DFT results

W3ReS5Se3 [P3m1, No. 156]; HSE06; max. atomic spin moment ms: 0.538 Bohr magnetons
rhombohedral BiFeO3; r2SCAN; max. atomic spin moment ms: 4.000 Bohr magnetons; vs expt.: ordered moment = 3.7 μB (perovskite, for Fe, neutron diffraction)
EuPdSb [Pnma]; PBE+U; max. atomic spin moment ms: 6.720 Bohr magnetons
Sc2Mn2N3Cl3 [P-6m2]; HSEsol; max. atomic spin moment ms: 3.890 Bohr magnetons
NiAsVO5 [C2/c, No. 15]; PBE+U; max. atomic spin moment ms: 1.910 Bohr magnetons
GeCr2SiTe6 [R3, No. 146]; PBEsol0; max. atomic spin moment ms: 3.371 Bohr magnetons
SrTi2ZrO6 [P4/mmm, No. 123]; r2SCAN (remark: doubtful); max. atomic spin moment ms: 0.014 Bohr magnetons
Mo2Co [Fm-3m], at 2.5 GPa; PBEsol (remark: not the ground state; doubtful); max. atomic spin moment ms: 0.004 Bohr magnetons
MnCo2NiC2 [C222, No. 21]; PBE; max. atomic spin moment ms: 3.850 Bohr magnetons
Cs4CrPtF12 [R-3m, No. 166]; HSE06; max. atomic spin moment ms: 1.741 Bohr magnetons
FeCr2S4 [Fd-3m, No. 227], +2.4% uniaxial strain parallel to [110]; HSE06; max. atomic spin moment ms: 3.252 Bohr magnetons; vs expt.: unstrained FeCr2S4 (Fd-3m): ordered moment = 4.2 μB (powder, for Fe, neutron diffraction)
MnO [R-3m, No. 166]; PBE; max. atomic spin moment ms: 4.367 Bohr magnetons; vs expt.: ordered moment = 4.45 μB (AF rB1 (rhombohedrally distorted B1), for Mn)
VSe2 [P-3m1]; LDA (remark: doubtful); max. atomic spin moment ms: 0.000 Bohr magnetons
gaspéite (NiCO3), (0001) plane strained biaxially by +0.5%; PBE; max. atomic spin moment ms: 1.586 Bohr magnetons; strain energy Es: 0.283 meV/atom; average in-plane normal stress (+ tensile, − compressive): 1.435 GPa; vs expt.: NiCO3 (R-3c): ordered moment = 1.9 μB (for Ni, at 4.5 K, by neutron diffraction, on a powder)
AgCrSSe [R3m], +1% uniaxial strain along [0001]; LDA; max. atomic spin moment ms: 3.175 Bohr magnetons
CdCl2-type CoCl2; PBEsol; max. atomic spin moment ms: 2.440 Bohr magnetons; vs expt.: ordered moment = 3.1 μB (rhombohedral, for Co, neutron diffraction)
Rb4Mg3MnF12 [R-3m, No. 166]; r2SCAN; max. atomic spin moment ms: 4.630 Bohr magnetons
PdMnO3 [Pmma, No. 51]; r2SCAN; max. atomic spin moment ms: 4.290 Bohr magnetons
EuPb3 [Pm-3m, No. 221]; LDA (remark: not the ground state); max. atomic spin moment ms: 6.688 Bohr magnetons
Rb2VW5O18 [Cmmm, No. 65]; PBE+U; max. atomic spin moment ms: 0.960 Bohr magnetons
CsTl2FeF5 [P4/mbm, No. 127]; PBE+U; max. atomic spin moment ms: 3.770 Bohr magnetons
2H-BaMnO3 [P6_3/mmc, No. 194], external pressure of 1.5 GPa; PBEsol (remark: not the ground state); max. atomic spin moment ms: 2.679 Bohr magnetons; vs expt.: BaMnO3 (P63/mmc) at ambient pressure: ordered moment = 1.31 μB (for Mn, 1.7 K, neutron powder diffraction)
NaFeO2 [C2/m, No. 12], (100) plane strained biaxially by +2.4%; r2SCAN; max. atomic spin moment ms: 4.091 Bohr magnetons; vs expt.: unstrained NaFeO2 (β, Pna21): ordered moment = 4.2 μB (for Fe, 290 K)
Li2Mn3NbO8 [Cc, No. 9]; r2SCAN; max. atomic spin moment ms: 3.720 Bohr magnetons
Sr3ZrTiRuO9 [P3m1, No. 156]; LDA+U; max. atomic spin moment ms: 1.347 Bohr magnetons
Y10NiHg3 [P6_3/mmc, No. 194]; PBE; max. atomic spin moment ms: 0.000 Bohr magnetons
spinel CdCr2O4 [Fd-3m], spins ferromagnetic; PBE+U; max. atomic spin moment ms: 2.552 Bohr magnetons
rhombohedral Cr2Se3 [R-3, No. 148]; PBEsol; max. atomic spin moment ms: 3.065 Bohr magnetons; vs expt.: ordered moment = 2.6 μB (for Cr, 6.5 K, quoted from the magnetic structure study of Adachi et al.)
Hf2Ti3Ni3Ga [P6_3/mcm, No. 193]; PBE; max. atomic spin moment ms: 0.000 Bohr magnetons
La2FeSnS6 [Fm-3m, No. 225]; HSEsol; max. atomic spin moment ms: 3.456 Bohr magnetons
CeAuSb2 [P4/nmm]; LDA; max. atomic spin moment ms: 0.405 Bohr magnetons; vs expt.: ordered moment = 1.8 μB (for Ce, give or take 0.2, the amplitude of a sinusoidal spin-density wave, at 2 K, by neutron diffraction, on a single crystal)
AgPdV2F11 [P-1, No. 2]; r2SCAN; max. atomic spin moment ms: 1.570 Bohr magnetons